Computed values

Formula & Space group & System & Theory & Remark & Magnetization M [μB per atom] & experimental value \\
\hline
LiMnSbO & Pmma, orthorhombic & same cell size and shape as LiMnAsO & r2SCAN & - & 0.00 & - \\
S3 Se1 V1 W1 & P3m1 & - & LDA & - & 0.10 & - \\
RbCr5S8 & C2/m & +1.5% biaxial strain in the (001) plane & HSE06 & - & 1.07 & - \\
Rb$_2$NaSmCl$_6$ & Fm$\bar{3}$m, cubic & - & PBEsol+SOC & - & 0.50 & - \\
Hf$_3$VRh$_4$ & I4/mmm, tetragonal & - & r2SCAN & - & 0.42 & - \\
TaW6Co & P4/mmm & - & optB88-vdW+SOC & - & 0.20 & - \\
La$_2$NiAlO$_6$ & R$\bar{3}$, rhombohedral & ferromagnetic configuration & LDA+U & - & 0.10 & - \\
FeS$_6$F$_2$ & P$\bar{1}$, triclinic & AFM stacking of FM (010) layers & rev-vdW-DF2 & - & 0.00 & - \\
Sc3CoPt2 & P4/mmm & at 4 GPa & LDA (VWN) & doubtful & 0.03 & - \\
UCu2Si2 & I4/mmm & - & HSEsol & - & 0.54 & saturation moment per atom 0.31 μB (single crystal, 4.2 K, magnetisation) \\
CoIr$_3$Ga$_4$ & Im$\bar{3}$m, cubic & - & LDA & - & 0.00 & - \\
Ir$_4$Fe & R$\bar{3}$m, rhombohedral & - & N12 & - & 0.46 & - \\